DFT results

Ca$_4$SbBr$_5$ (#12), -1.5% uniaxial strain parallel to [010] by HISS -> calculated min. direct gap 2.288 eV, hole effective mass (harmonic mean over directions) 0.539 m_e
barium lanthanum oxide BaLa$_2$O$_4$ (#63) by evGW0@r²SCAN -> calculated VBM–CBM gap 4.14 eV
KPH (#1), +1.5% uniaxial strain parallel to [100] by evGW0@r²SCAN -> calculated VBM–CBM gap 4.07 eV
WCr4Mo2 (R-3m) by LDA -> average DOS within approximately ±0.2 eV of the Fermi level 0.709 states/eV per atom
TiRu$_3$ intermetallic (#139) by TM -> average DOS within approximately ±0.2 eV of the Fermi level 1.239 states/eV per atom, mean magnitude of the group velocity on the Fermi surface 3.319 10⁵ m/s
NaHg2GaS4 (I-42m), +1.5% biaxial strain in the (001) plane by r2SCAN -> effective mass of electrons 0.14 m_e
barium ruthenium niobium oxide Ba$_2$RuNbO$_6$ (#139) by PBEsol -> magnetic moment per atom 0.10 μB per atom
Ta$_2$Si$_2$CGe$_3$ (#35) by PBEsol -> formation energy per atom 0.30 eV/atom
TaMnNi$_2$ intermetallic (#123) by PBEsol -> lowest optical-branch frequency at the BZ center (negative for an imaginary mode) 155.6 cm⁻¹
SnGaF5 (Immm) by r2SCAN -> lattice parameter a 3.905 Å, length of lattice vector b 6.777 Å, unit-cell parameter c 8.336 Å, volumetric mass density 4.266 g/cm³, average nearest-neighbor distance 1.952 Å
TaV$_5$Nb intermetallic (#2), under an applied pressure of 10 GPa by PBEsol -> average DOS within approximately ±0.4 eV of the Fermi level 1.406 states/eV per atom
calcium hydride CaH$_2$ (#225), initial structure: fluorite by PBEsol -> atomic volume 12.9 Å³/atom [observed: CaH2 (Pnma): volume 12.25 Å³/atom (150 K, diffraction)]
AgHgPS$_4$ (#82) by PET-MAD-S 1.6+D3(BJ) (machine-learned potential) -> formation energy per atom -0.33 eV/atom
Ti$_2$Co intermetallic (#139), +2.4% uniaxial strain parallel to [110] by r²SCAN-L -> average DOS within approximately ±0.2 eV of the Fermi level 0.792 states/eV per atom, mean magnitude of the group velocity on the Fermi surface 3.296 10⁵ m/s, spin polarization near the Fermi level -1.88 %, maximum local spin moment 0.836 μ_B
sanmartinite (ZnWO$_4$), biaxial ε$_∥$ = -1%, (010) plane by PBEsol -> energy difference ΔE with respect to the unstrained lattice 1.926 meV/atom, avg. in-plane stress (+ = tension) -2.598 GPa
ruthenium cobalt nickel silicide RuCo$_2$Ni$_2$Si$_{10}$ (#160), -1.2% uniaxial strain parallel to [0001] by r2SCAN -> mean transverse strain ε$_{trans}$ 0.427 %